With MS-B86bl, we obtain for Co2B3 in P6_3/mmc a cell volume per atom of 7.9 Å³ per atom.
With rVV10, we obtain for C3H3BrN2O3 in P2_1/m a cell volume per atom of 11.7 Å³ per atom.
With MACE-MPA-0 (machine-learned potential), we obtain for ZrWGe in I4/mmm a cell volume per atom of 17.9 Å³ per atom.
With MS-PBEl, we obtain for SnCl2F in I4/mmm a cell volume per atom of 30.5 Å³ per atom.
With r²SCAN, we obtain for Ag3AlS4 in Pmm2 a cell volume per atom of 21.8 Å³ per atom.
With optB88-vdW, we obtain for Cu2NiMoO6 in R3 (remark: doubtful) a cell volume per atom of 10.5 Å³ per atom.
With PBEsol, we obtain for BaIrIn2 in Cmcm (under 3 GPa) a cell volume per atom of 23.7 Å³ per atom. When BaIrIn2 (Cmcm) at ambient pressure is measured, the volume is 25.71 Å³/atom (diffraction).
Calculations on Ba2Bi2O5 in P21/c with SevenNet-l3i5 (machine-learned potential) yield a cell volume per atom of 20.0 Å³ per atom.
With CHGNet 0.3.0 (machine-learned potential), we obtain for LaBi2O4Cl in P4/mmm (+0.5% isotropic strain within the (001) plane) a cell volume per atom of 18.5 Å³ per atom.
Calculations on hexagonal tricobalt nitride (-0.8% isotropic strain within the (10-10) plane) with PBEsol yield a cell volume per atom of 9.2 Å³ per atom.
With PBEsol, we obtain for La3RuSn in Pm-3m (under 4 GPa) a cell volume per atom of 29.1 Å³ per atom.
With PBEsol, we obtain for Ag2SbGaSe4 in C2 a cell volume per atom of 27.1 Å³ per atom.
Calculations on Mn3P in I-4 (ε_[001] = -1.6%, uniaxial) with PBEsol yield a cell volume per atom of 10.4 Å³ per atom. Experiment gives unstrained Mn3P (I-4) a volume of 12.13 Å³/atom (diffraction).
With r²SCAN, we obtain for VCo3 in P6_3/mmc (-3% isotropic strain within the (0001) plane) a cell volume per atom of 10.0 Å³ per atom. In the lab, unstrained VCo3 (P6/mmm) shows a volume of 11.21 Å³/atom (diffraction).
With r²SCAN, we obtain for Tl2CdZnF6 in Fm-3m a cell volume per atom of 15.5 Å³ per atom.
Calculations on In4NP2As in Pm with PET-OMat-S (machine-learned potential) yield a cell volume per atom of 24.2 Å³ per atom.